Relaxed structures from a DFT study of C on O's site in ZrSiO4 (I41/amd)

They can include metastable forms and reference structures, such as a clean host or a free molecule. Learned potentials proposed many of the starting structures, and made any amorphous part.

A periodic cell (CO63Si16Zr16, charge +3, atomic moments summing to 0.6 μB), relaxed in DD-RSH-CAM with forces of up to 0.27 eV/Å left:
96
Lattice="6.6226 -6.6226 5.988 6.6226 6.6226 5.988 -6.6226 -6.6226 5.988" pbc="T T T"
O -1.243 -1.754 2.719
O 1.185 -1.615 2.664
Si -0.014 -1.636 3.762
Zr 3.41 1.571 3.911
O 3.294 -2.87 4.155
O 3.293 -0.463 4.218
O 0.006 -0.394 4.814
O 0.03 -2.832 4.861
Zr 0.022 -4.941 5.257
Si 3.282 -1.692 5.26
O -4.565 -5.131 5.693
O 4.528 -4.961 5.705
O -2.115 -4.918 5.735
O 2.108 -4.939 5.665
O 4.564 1.614 5.735
O 2.158 1.627 5.754
O 4.502 -1.685 6.316
O 2.102 -1.676 6.36
Zr 6.541 -1.557 6.607
Si -3.352 -5.06 6.73
Si 3.297 -4.98 6.76
Zr 0.036 -1.659 6.752
Si 3.363 1.635 6.83
Zr 6.61 4.869 6.775
O 6.901 -3.615 7.089
O -0.006 -6.158 7.156
O 0.002 -3.738 7.183
O 6.674 0.427 7.202
O 6.623 2.826 7.177
C 6.177 -6.094 7.47
O -3.711 -3.735 7.747
O 3.193 -6.197 7.825
O -3.293 -6.139 7.907
O 3.339 -3.798 7.876
O 3.355 0.423 7.88
O 3.34 2.848 7.882
Zr -3.319 -8.289 8.226
Si -0.027 -4.956 8.234
Zr 3.303 -8.302 8.259
Si 7.947 -3.634 8.274
Zr 3.309 -1.666 8.285
Si 6.636 1.639 8.278
O 5.669 -5.602 8.413
O 1.196 -8.26 8.637
O -1.225 -8.246 8.637
O 5.457 -1.647 8.618
O -1.162 -1.621 8.68
O 1.231 -1.636 8.7
O 7.871 -2.051 8.806
O 1.166 -4.963 9.342
O -1.232 -4.92 9.313
O 7.86 1.655 9.326
O 7.922 -4.71 9.438
O 5.438 1.648 9.367
Si -0.016 -8.248 9.697
Zr 3.159 -5.001 9.712
Si 6.53 -1.706 9.799
Si 0.038 -1.622 9.788
Zr 3.319 1.647 9.774
Zr 9.943 1.689 9.753
O 10.044 -2.886 10.134
O 9.928 -0.455 10.144
O 3.241 -9.502 10.23
O 3.312 -7.072 10.163
O 3.322 -2.886 10.168
O 3.342 -0.463 10.172
O -0.029 -9.442 10.78
O -0.033 -7.027 10.777
O 0.007 -2.867 10.825
O 6.46 -2.933 10.831
O 6.667 -0.469 10.796
O -0.002 -0.436 10.89
Zr -0.01 -11.542 11.228
Si 3.311 -1.67 11.248
Si 9.945 -1.686 11.229
Si 3.285 -8.264 11.268
Zr 0.028 -4.932 11.263
Zr 6.724 -4.972 11.366
O 4.56 -4.98 11.528
O 2.126 -4.964 11.649
O 4.52 -8.283 12.343
O 2.101 -1.651 12.33
O 8.707 -1.731 12.27
O 4.516 -1.63 12.325
O 11.131 -1.648 12.336
O 2.1 -8.165 12.38
Si 3.386 -4.931 12.673
Zr 6.617 -1.642 12.743
O 6.637 -6.17 13.182
O 6.639 -3.768 13.177
O 3.39 -6.125 13.788
O 3.371 -3.74 13.765
Zr 3.48 -8.109 14.238
Si 6.639 -4.964 14.271
O 5.421 -4.966 15.332
O 7.845 -4.966 15.335

A periodic cell (CO63Si16Zr16, charge +2), relaxed in DD-RSH-CAM with forces of up to 0.21 eV/Å left:
96
Lattice="6.6226 -6.6226 5.988 6.6226 6.6226 5.988 -6.6226 -6.6226 5.988" pbc="T T T"
C -0.002 -0.319 1.983
O -1.076 -1.193 2.613
O 1.074 -1.197 2.611
Si 0 -1.528 3.846
Zr 3.323 1.678 3.757
O 3.253 -2.831 4.118
O 3.325 -0.435 4.151
O -0.001 -2.84 4.702
O 0.002 -0.388 4.932
Zr 0 -4.976 5.222
Si 3.31 -1.646 5.229
O -4.534 -4.997 5.641
O 4.534 -4.997 5.641
O -2.109 -4.948 5.642
O 2.109 -4.949 5.642
O 2.121 1.68 5.699
O 4.548 1.662 5.654
O 4.532 -1.682 6.294
O 2.101 -1.646 6.304
Zr 6.623 4.697 6.515
Si -3.322 -4.957 6.722
Si 3.322 -4.957 6.722
Zr 6.622 -1.691 6.747
Si 3.343 1.673 6.746
Zr 0.001 -1.624 6.778
O 0 -6.163 7.119
O 6.623 -4.139 7.121
O 0.001 -3.74 7.122
O 6.623 0.373 7.143
O 6.622 2.788 7.17
O -3.332 -6.171 7.797
O 3.331 -6.17 7.797
O -3.317 -3.754 7.804
O 3.318 -3.753 7.804
O 3.341 0.458 7.818
O 3.366 2.891 7.818
Zr -3.228 -8.247 8.216
Zr 3.228 -8.246 8.214
Si 0 -4.953 8.198
Zr 3.317 -1.655 8.22
Si 6.622 1.565 8.234
Si 6.623 -5.093 8.41
O -1.203 -8.275 8.645
O 1.204 -8.274 8.646
O 5.427 -1.706 8.625
O 7.818 -1.707 8.625
O -1.211 -1.618 8.626
O 1.212 -1.617 8.627
O -1.205 -4.992 9.279
O 1.205 -4.991 9.28
O 5.418 1.62 9.304
O 7.827 1.621 9.304
O 5.393 -4.906 9.417
O 7.853 -4.907 9.417
Si 0 -8.29 9.724
Zr 3.3 -4.945 9.743
Si 6.623 -1.665 9.718
Si 0 -1.619 9.682
Zr 3.328 1.649 9.723
Zr 9.917 1.649 9.725
O 3.37 -9.452 10.106
O 3.299 -7.058 10.14
O 3.299 -2.856 10.142
O 9.946 -2.857 10.142
O 3.316 -0.448 10.141
O 9.931 -0.447 10.142
O 0 -2.907 10.672
O 0 -9.492 10.812
O 0 -7.096 10.803
O 6.622 -2.831 10.836
O 0.001 -0.449 10.811
O 6.624 -0.437 10.773
Zr -0.001 -11.563 11.12
Si 3.313 -8.268 11.217
Zr -0.001 -5.053 11.159
Si 3.31 -1.652 11.218
Si 9.936 -1.652 11.218
Zr 6.623 -4.895 11.315
O 2.075 -4.962 11.642
O 4.502 -4.943 11.687
O 2.092 -8.306 12.283
O 4.523 -8.267 12.292
O 2.1 -1.686 12.301
O 11.146 -1.685 12.302
O 4.519 -1.638 12.303
O 8.726 -1.639 12.303
Si 3.28 -4.951 12.734
Zr 6.623 -1.621 12.69
O 6.623 -6.144 13.178
O 6.623 -3.714 13.158
O 3.281 -6.165 13.807
O 3.258 -3.733 13.806
Zr 3.306 -8.278 14.21
Si 6.623 -4.928 14.221
O 5.41 -4.923 15.287
O 7.837 -4.922 15.287

A periodic cell (CO63Si16Zr16, charge +1, atomic moments summing to 0.5 μB), relaxed in DD-RSH-CAM with forces of up to 0.16 eV/Å left:
96
Lattice="6.6226 -6.6226 5.988 6.6226 6.6226 5.988 -6.6226 -6.6226 5.988" pbc="T T T"
O -1.012 -1.108 2.579
O 1.3 -1.758 2.677
Zr 3.294 1.654 3.741
Si 0.146 -1.553 3.759
O 3.362 -2.88 4.17
O 3.32 -0.454 4.16
O -0.083 -2.805 4.738
O 0.114 -0.383 4.849
Zr -0.013 -4.95 5.224
Si 3.335 -1.665 5.235
O -2.127 -4.958 5.648
O 2.101 -4.953 5.649
O 4.528 1.646 5.648
O -4.556 -5.009 5.655
O 4.525 -5.002 5.65
O 2.111 1.682 5.676
O 2.113 -1.675 6.298
O 4.54 -1.662 6.321
Zr 6.703 4.79 6.597
Si -3.339 -4.974 6.73
Si 3.313 -4.962 6.729
Zr 6.634 -1.692 6.747
Zr 0.004 -1.629 6.732
Si 3.326 1.667 6.737
O -0.005 -6.156 7.13
O 6.609 -3.988 7.114
O -0.007 -3.739 7.124
O 6.63 0.387 7.156
O 6.579 2.797 7.156
C 6.203 -6.667 7.724
O -3.341 -6.182 7.81
O 3.311 -6.168 7.812
O -3.326 -3.762 7.803
O 3.316 -3.754 7.804
O 3.32 0.454 7.809
O 3.339 2.874 7.82
Zr -3.269 -8.288 8.23
Zr 3.247 -8.255 8.211
Si -0.012 -4.947 8.209
Zr 3.318 -1.658 8.221
Si 6.615 1.593 8.234
Si 6.53 -4.993 8.375
O -1.19 -8.271 8.646
O 5.431 -1.693 8.643
O 7.829 -1.691 8.635
O -1.206 -1.635 8.635
O 1.215 -1.63 8.623
O 1.216 -8.267 8.651
O -1.219 -4.976 9.288
O 1.194 -4.971 9.29
O 5.407 1.629 9.307
O 7.818 1.65 9.312
O 7.808 -4.922 9.361
O 5.368 -4.765 9.461
Si 0.005 -8.279 9.727
Si 0.009 -1.634 9.694
Si 6.634 -1.648 9.729
Zr 9.917 1.645 9.732
Zr 3.315 1.65 9.721
Zr 3.285 -4.943 9.758
O 3.374 -9.457 10.108
O 3.312 -7.059 10.138
O 3.301 -2.853 10.139
O 9.939 -2.87 10.143
O 3.334 -0.442 10.13
O 9.944 -0.46 10.161
O 0.014 -2.89 10.721
O 0.003 -9.494 10.8
O 0.005 -7.085 10.811
O 6.653 -2.816 10.847
O 0.02 -0.443 10.804
O 6.628 -0.419 10.782
Zr -0.019 -11.572 11.135
Si 3.325 -8.269 11.216
Zr -0.017 -5.014 11.189
Si 9.951 -1.673 11.234
Si 3.341 -1.645 11.207
Zr 6.618 -4.904 11.285
O 2.077 -4.96 11.653
O 4.501 -4.979 11.695
O 2.102 -8.309 12.279
O 4.526 -8.249 12.299
O 2.131 -1.663 12.275
O 11.143 -1.727 12.327
O 4.542 -1.646 12.289
O 8.732 -1.64 12.312
Si 3.283 -4.976 12.742
Zr 6.622 -1.622 12.707
O 6.621 -6.157 13.154
O 6.622 -3.729 13.155
O 3.266 -6.187 13.817
O 3.297 -3.765 13.813
Zr 3.317 -8.286 14.22
Si 6.619 -4.947 14.213
O 5.411 -4.956 15.287
O 7.829 -4.936 15.285

A periodic cell (CO63Si16Zr16, atomic moments summing to 1.1 μB), relaxed in DD-RSH-CAM with forces of up to 0.16 eV/Å left:
96
Lattice="6.6226 -6.6226 5.988 6.6226 6.6226 5.988 -6.6226 -6.6226 5.988" pbc="T T T"
O -1.221 -1.703 2.667
O 1.221 -1.702 2.667
Si 0 -1.66 3.725
Zr 3.311 1.661 3.754
O 3.323 -2.87 4.165
O 3.308 -0.447 4.159
O 0 -2.86 4.822
O 0.001 -0.434 4.787
Zr 0 -4.961 5.247
Si 3.314 -1.656 5.235
O -4.54 -4.977 5.661
O -2.115 -4.969 5.662
O 2.116 -4.97 5.662
O 4.54 -4.975 5.661
O 2.109 1.651 5.682
O 4.526 1.651 5.66
O 2.104 -1.655 6.307
O 4.523 -1.652 6.313
Si -3.327 -4.97 6.737
Si 3.327 -4.969 6.737
Zr 0.001 -1.655 6.714
Zr 6.623 -1.649 6.731
Si 3.321 1.651 6.745
Zr 6.623 4.858 6.665
O 6.622 2.808 7.145
O 0 -6.17 7.152
O 0.001 -3.758 7.153
O 6.624 -3.715 7.152
O 6.622 0.418 7.165
C 6.621 -6.288 7.304
O -3.336 -6.173 7.82
O 3.336 -6.172 7.82
O -3.316 -3.757 7.808
O 3.317 -3.756 7.807
O 3.324 0.443 7.821
O 3.32 2.859 7.821
Zr -3.324 -8.281 8.229
Zr 3.324 -8.28 8.229
Si 0 -4.965 8.23
Zr 3.313 -1.659 8.228
Si 6.622 1.623 8.242
Si 6.623 -4.82 8.326
O -1.211 -8.276 8.647
O 1.212 -8.274 8.647
O -1.21 -1.662 8.626
O 1.211 -1.661 8.626
O 5.414 -1.656 8.664
O 7.832 -1.654 8.664
O -1.21 -4.975 9.304
O 1.21 -4.973 9.304
O 5.415 1.646 9.317
O 7.83 1.647 9.316
O 5.404 -4.82 9.388
O 7.841 -4.822 9.388
Si 0 -8.28 9.717
Zr 3.311 -4.962 9.741
Si 0 -1.662 9.695
Si 6.623 -1.641 9.74
Zr 3.317 1.653 9.731
Zr 9.929 1.652 9.732
O 3.316 -7.069 10.148
O 3.305 -2.863 10.144
O 9.939 -2.864 10.144
O 3.31 -0.447 10.149
O 9.937 -0.447 10.149
O 3.298 -9.492 10.153
O 0 -9.491 10.788
O 0.001 -7.074 10.799
O 0 -2.889 10.757
O 6.623 -2.831 10.841
O 0.001 -0.451 10.762
O 6.623 -0.427 10.809
Zr 0 -11.583 11.173
Si 3.309 -8.278 11.223
Zr 0 -4.995 11.213
Si 3.315 -1.658 11.222
Si 9.931 -1.658 11.222
Zr 6.623 -4.946 11.258
O 2.096 -4.973 11.649
O 4.513 -4.971 11.67
O 2.1 -8.275 12.301
O 4.519 -8.277 12.295
O 2.106 -1.683 12.291
O 11.14 -1.682 12.29
O 4.519 -1.649 12.303
O 8.727 -1.649 12.303
Si 3.301 -4.972 12.733
Zr 6.623 -1.644 12.724
O 6.622 -6.179 13.138
O 6.623 -3.756 13.146
O 3.298 -6.179 13.809
O 3.303 -3.764 13.809
Zr 3.31 -8.282 14.217
Si 6.623 -4.971 14.21
O 5.415 -4.968 15.286
O 7.831 -4.967 15.286

A periodic cell (CO63Si16Zr16, charge -2), relaxed in DD-RSH-CAM with forces of up to 0.15 eV/Å left:
96
Lattice="6.6226 -6.6226 5.988 6.6226 6.6226 5.988 -6.6226 -6.6226 5.988" pbc="T T T"
O -1.245 -1.732 2.712
O 1.246 -1.733 2.711
Si 0.001 -1.668 3.726
Zr 3.297 1.66 3.75
O 3.318 -2.858 4.158
O 3.311 -0.439 4.162
O 0 -2.86 4.839
O 0.001 -0.445 4.795
Zr 0.001 -4.966 5.24
Si 3.316 -1.652 5.231
O -4.46 -4.915 5.615
O 4.461 -4.914 5.616
O -2.075 -4.976 5.68
O 2.076 -4.977 5.681
O 2.107 1.651 5.683
O 4.516 1.652 5.654
O 2.103 -1.656 6.296
O 4.512 -1.646 6.319
Si -3.305 -4.965 6.734
Si 3.305 -4.965 6.735
Zr 0.001 -1.657 6.708
Zr 6.623 -1.661 6.724
Si 3.321 1.652 6.743
Zr 6.623 5.058 6.695
C 6.623 -6.212 7.131
O 6.623 2.82 7.141
O -0.001 -6.185 7.167
O 0 -3.766 7.158
O 6.622 0.422 7.173
O 6.623 -3.623 7.27
O -3.316 -6.171 7.815
O 3.315 -6.17 7.816
O -3.313 -3.756 7.812
O 3.313 -3.755 7.812
O 3.332 0.435 7.805
O 3.317 2.861 7.813
Zr -3.336 -8.282 8.225
Zr 3.337 -8.282 8.224
Si 0 -4.973 8.238
Zr 3.318 -1.653 8.228
Si 6.623 1.646 8.234
Si 6.623 -4.925 8.269
O -1.214 -1.687 8.601
O 1.214 -1.686 8.601
O -1.21 -8.286 8.66
O 1.21 -8.285 8.66
O 5.402 -1.628 8.685
O 7.844 -1.627 8.685
O -1.218 -4.975 9.298
O 1.218 -4.974 9.298
O 5.414 1.651 9.318
O 7.831 1.651 9.318
O 5.411 -4.864 9.396
O 7.835 -4.866 9.396
Si 0 -8.288 9.745
Zr 3.326 -4.963 9.737
Si 0 -1.705 9.674
Si 6.623 -1.639 9.742
Zr 3.289 1.664 9.73
Zr 9.956 1.664 9.732
O 3.304 -9.481 10.146
O 3.319 -2.862 10.144
O 9.926 -2.862 10.143
O 3.309 -0.449 10.149
O 9.938 -0.449 10.15
O 3.314 -7.061 10.151
O 0 -2.929 10.712
O 0 -0.482 10.692
O 0 -9.467 10.84
O 0.001 -7.049 10.79
O 6.623 -2.833 10.837
O 6.623 -0.432 10.82
Si 3.308 -8.275 11.219
Zr 0 -4.954 11.239
Zr 6.623 -4.95 11.238
Si 3.326 -1.658 11.225
Si 9.92 -1.658 11.225
Zr 0 -11.704 11.362
O 2.106 -4.971 11.643
O 4.515 -4.97 11.671
O 2.112 -8.27 12.308
O 4.52 -8.277 12.285
O 2.139 -1.687 12.303
O 11.106 -1.688 12.303
O 4.539 -1.648 12.296
O 8.707 -1.649 12.296
Si 3.301 -4.971 12.732
Zr 6.623 -1.658 12.744
O 6.622 -6.189 13.129
O 6.623 -3.766 13.149
O 3.29 -6.188 13.794
O 3.306 -3.762 13.802
Zr 3.305 -8.276 14.216
Si 6.623 -4.987 14.228
O 5.375 -4.997 15.238
O 7.871 -4.997 15.238

A periodic cell (CO63Si16Zr16, charge -1, atomic moments summing to 0.5 μB), relaxed in DD-RSH-CAM with forces of up to 0.17 eV/Å left:
96
Lattice="6.6226 -6.6226 5.988 6.6226 6.6226 5.988 -6.6226 -6.6226 5.988" pbc="T T T"
O -1.237 -1.732 2.689
O 1.237 -1.733 2.688
Si 0.001 -1.662 3.72
Zr 3.301 1.659 3.75
O 3.327 -2.868 4.166
O 3.311 -0.446 4.16
O 0 -2.858 4.829
O 0.001 -0.44 4.788
Zr 0 -4.963 5.246
Si 3.316 -1.656 5.235
O -4.504 -4.956 5.648
O 4.505 -4.954 5.649
O -2.097 -4.973 5.672
O 2.097 -4.974 5.672
O 2.107 1.649 5.681
O 4.52 1.651 5.659
O 2.104 -1.656 6.302
O 4.516 -1.645 6.319
Si -3.314 -4.969 6.739
Si 3.315 -4.968 6.739
Zr 0.001 -1.66 6.708
Zr 6.623 -1.655 6.734
Si 3.319 1.65 6.745
Zr 6.623 4.944 6.686
C 6.622 -6.223 7.148
O 6.623 2.819 7.147
O 0 -6.18 7.162
O 0.001 -3.766 7.153
O 6.623 -3.644 7.23
O 6.622 0.425 7.17
O -3.329 -6.175 7.819
O 3.329 -6.174 7.819
O -3.311 -3.757 7.811
O 3.312 -3.757 7.811
O 3.325 0.44 7.816
O 3.318 2.86 7.818
Zr -3.329 -8.282 8.231
Zr 3.33 -8.282 8.231
Si 0 -4.971 8.235
Zr 3.316 -1.658 8.229
Si 6.623 1.637 8.24
Si 6.623 -4.885 8.285
O -1.213 -1.686 8.608
O 1.214 -1.685 8.608
O -1.21 -8.283 8.655
O 1.211 -8.282 8.655
O 5.405 -1.634 8.681
O 7.841 -1.633 8.681
O -1.215 -4.976 9.301
O 1.216 -4.975 9.301
O 5.415 1.649 9.319
O 7.831 1.65 9.319
O 5.405 -4.853 9.38
O 7.84 -4.855 9.38
Si 0 -8.282 9.733
Zr 3.322 -4.963 9.738
Si 0 -1.691 9.68
Si 6.623 -1.641 9.744
Zr 3.303 1.654 9.735
Zr 9.943 1.654 9.736
O 3.314 -7.069 10.149
O 3.309 -2.864 10.149
O 9.936 -2.864 10.149
O 3.295 -9.491 10.154
O 3.306 -0.448 10.15
O 9.942 -0.448 10.151
O 0 -2.911 10.74
O 0.001 -0.475 10.714
O 0 -9.473 10.821
O 0.001 -7.058 10.794
O 6.623 -2.836 10.838
O 6.624 -0.432 10.82
Si 3.308 -8.278 11.223
Zr 0 -4.975 11.226
Zr 6.623 -4.953 11.238
Si 3.317 -1.657 11.225
Si 9.929 -1.657 11.225
Zr 0 -11.627 11.252
O 2.103 -4.973 11.648
O 4.515 -4.972 11.669
O 2.107 -8.269 12.308
O 4.52 -8.278 12.289
O 2.115 -1.678 12.298
O 4.525 -1.651 12.302
O 8.722 -1.651 12.303
O 11.132 -1.677 12.298
Si 3.304 -4.972 12.733
Zr 6.623 -1.655 12.733
O 6.622 -6.186 13.132
O 6.623 -3.764 13.148
O 3.297 -6.183 13.804
O 3.307 -3.763 13.806
Zr 3.307 -8.281 14.218
Si 6.623 -4.983 14.219
O 5.397 -4.984 15.268
O 7.85 -4.983 15.266

A periodic cell (CO63Si16Zr16, charge +5, atomic moments summing to 0.6 μB), relaxed in r2SCAN with forces of up to 0.22 eV/Å left:
96
Lattice="6.6226 -6.6226 5.988 6.6226 6.6226 5.988 -6.6226 -6.6226 5.988" pbc="T T T"
O -1.201 -1.622 2.602
O 1.21 -1.632 2.632
Si -0.004 -1.66 3.715
Zr 3.442 1.431 3.898
O 3.339 -2.969 4.136
O 3.333 -0.557 4.202
O 0.021 -2.895 4.779
O -0.024 -0.465 4.814
Zr -0.007 -4.942 5.286
Si 3.299 -1.794 5.258
O 2.416 -5.001 5.561
O -4.57 -5.09 5.683
O 4.57 1.613 5.71
O -2.108 -4.844 5.772
O 2.125 1.566 5.756
O 4.518 -1.805 6.327
O 2.08 -1.698 6.322
O 5.032 -4.913 6.531
Zr 0.031 -1.666 6.744
Zr 6.56 -1.549 6.672
Zr 6.608 4.811 6.748
Si -3.372 -4.996 6.781
Si 3.351 1.619 6.803
Si 3.332 -4.988 6.865
O 0.095 -3.735 7.148
O 0.032 -6.149 7.167
O 6.668 0.428 7.168
O 6.625 2.83 7.178
O 6.772 -3.789 7.533
C 5.87 -4.878 7.713
O 3.164 -6.249 7.833
O 3.367 2.848 7.848
O -3.214 -6.179 7.863
O 3.151 -3.752 7.873
O 3.367 0.404 7.862
Zr -3.305 -8.302 8.213
Zr 3.299 -8.317 8.233
Si 0.018 -4.93 8.244
Zr 3.268 -1.662 8.28
Si 6.605 1.621 8.262
O 7.852 -1.803 8.6
O 5.397 -1.524 8.599
O -1.22 -8.299 8.684
O 1.208 -8.305 8.701
O -1.216 -1.697 8.705
O 1.205 -1.554 8.707
Si 7.955 -3.559 8.847
O 5.351 -5.034 8.88
O -1.228 -4.864 9.286
O 7.829 1.591 9.323
O 8.006 -5.082 9.418
O 1.194 -4.988 9.352
O 5.422 1.613 9.371
Zr 9.873 1.637 9.575
Zr 3.256 -4.995 9.707
Si 6.545 -1.591 9.694
Zr 3.355 1.635 9.74
Si -0.013 -8.29 9.765
Si 0.003 -1.621 9.79
O 3.361 -7.082 10.15
O 9.64 -2.943 10.071
O 9.962 -0.479 10.098
O 3.279 -9.531 10.162
O 6.83 -3.116 10.249
O 3.341 -2.872 10.156
O 3.334 -0.424 10.198
O -0.066 -7.048 10.807
O 0.035 -2.871 10.827
O -0.003 -9.503 10.872
O 6.64 -0.521 10.858
O -0.046 -0.415 10.928
Zr 0.151 -11.576 11.061
Si 3.302 -8.299 11.217
Zr 6.706 -5.094 11.216
Zr 0.049 -4.953 11.221
Si 3.328 -1.663 11.244
Si 9.851 -1.709 11.188
O 4.594 -4.955 11.511
O 2.12 -4.972 11.624
O 11.112 -1.742 12.226
O 4.53 -8.354 12.312
O 2.077 -8.24 12.288
O 4.579 -1.701 12.29
O 8.655 -1.713 12.289
O 2.097 -1.639 12.317
Si 3.391 -4.94 12.615
Zr 6.627 -1.604 12.845
O 6.559 -6.195 13.15
O 6.595 -3.739 13.062
O 3.38 -6.166 13.704
O 3.347 -3.758 13.727
O 2.824 -10.354 13.818
Zr 3.443 -8.168 14.151
Si 6.589 -4.937 14.171
O 7.839 -4.936 15.235
O 5.409 -4.956 15.338

A periodic cell (CO63Si16Zr16, charge +3, atomic moments summing to 0.7 μB), relaxed in r2SCAN with forces of up to 0.47 eV/Å left:
96
Lattice="6.6226 -6.6226 5.988 6.6226 6.6226 5.988 -6.6226 -6.6226 5.988" pbc="T T T"
O 1.258 -1.77 2.729
O -1.188 -1.583 2.667
Zr 3.415 1.616 3.711
Si 0.019 -1.635 3.765
O 3.405 -2.897 4.245
O 3.301 -0.449 4.177
O 0.013 -0.383 4.812
O -0.046 -2.843 4.853
Zr -0.024 -4.937 5.256
Si 3.339 -1.651 5.279
O 2.043 1.632 5.536
O 4.569 -5.156 5.708
O -4.54 -4.979 5.709
O -2.098 -4.927 5.663
O 2.097 -4.897 5.738
O 4.495 1.657 5.66
O 2.092 -1.685 6.346
O 4.532 -1.546 6.392
Zr 6.701 -1.554 6.619
Si 3.338 -5.066 6.733
Si 3.227 1.688 6.68
Si -3.293 -4.983 6.754
Zr -0.032 -1.651 6.757
Zr 6.639 4.903 6.784
O 6.379 -3.634 7.099
O 0 -6.168 7.16
O -0.016 -3.723 7.188
O 6.554 0.427 7.205
O 6.62 2.85 7.179
C 7.112 -6.089 7.531
O -3.172 -6.213 7.811
O 3.708 -3.736 7.75
O 3.226 0.484 7.793
O 3.24 2.89 7.768
O 3.263 -6.152 7.91
O -3.359 -3.789 7.864
Zr 3.321 -8.29 8.232
Si 0.01 -4.954 8.234
Zr 3.157 -1.504 8.25
Zr -3.292 -8.311 8.257
Si 5.313 -3.651 8.275
Si 6.606 1.651 8.276
O 7.637 -5.581 8.47
O -1.204 -8.258 8.646
O 7.799 -1.617 8.611
O 1.241 -8.244 8.651
O -1.243 -1.625 8.712
O 1.17 -1.612 8.687
O 5.374 -2.05 8.8
O -1.194 -4.959 9.338
O 1.229 -4.908 9.306
O 5.369 1.666 9.316
O 5.342 -4.751 9.426
O 7.817 1.648 9.359
Si 0.018 -8.246 9.703
Zr 3.295 1.682 9.742
Si 6.72 -1.692 9.794
Si -0.037 -1.611 9.795
Zr 9.926 1.641 9.769
Zr 3.208 -5.05 9.889
O 3.338 -9.506 10.141
O 3.202 -2.891 10.131
O 3.342 -7.08 10.209
O 9.911 -2.901 10.171
O 9.892 -0.456 10.175
O 3.338 -0.444 10.15
O 0.024 -9.454 10.782
O 0.033 -7.013 10.776
O -0.004 -2.869 10.822
O 6.811 -2.939 10.811
O 6.559 -0.452 10.792
O 0.01 -0.415 10.898
Zr 0.011 -11.542 11.243
Si 3.348 -8.322 11.247
Si 3.306 -1.685 11.229
Si 9.934 -1.673 11.247
Zr 6.524 -4.972 11.347
Zr -0.041 -4.925 11.26
O 2.04 -5.014 11.721
O 4.469 -4.989 11.738
O 2.113 -8.322 12.295
O 4.534 -8.305 12.346
O 4.553 -1.752 12.266
O 2.108 -1.636 12.332
O 8.718 -1.623 12.321
O 11.157 -1.647 12.323
Zr 6.631 -1.643 12.749
Si 3.253 -4.992 12.81
O 6.603 -6.178 13.184
O 6.606 -3.752 13.178
O 3.263 -6.216 13.855
O 3.273 -3.769 13.86
Zr 3.313 -8.293 14.264
Si 6.603 -4.96 14.269
O 5.383 -4.967 15.33
O 7.832 -4.963 15.327
